Calculated properties

With GGA-PBEsol, we obtain for sinoite (disilicon dinitride oxide) (P = 4 GPa) an effective mass of electrons of 0.46 m₀. Calculations on Mg3ZnO4 (Pm-3m) (-3% biaxial strain in the (001) plane, other dimensions held) with LDA (VWN) yield an effective mass of electrons of 0.30 m₀. With GGA-PBEsol, we obtain for cubic cadmium selenide (F4̄3m) (biaxial ε_∥ = +0.5%, (001) plane) an effective mass of electrons of 0.05 m₀. Measurements on CdSe (F-43m) find an electron mass of 0.119 m_e (film, doped, 10.5 nm, 4.2 K, cyclotron resonance). Calculations on BeSO4 (I-4) with GGA-PBEsol yield an effective mass of electrons of 0.61 m₀.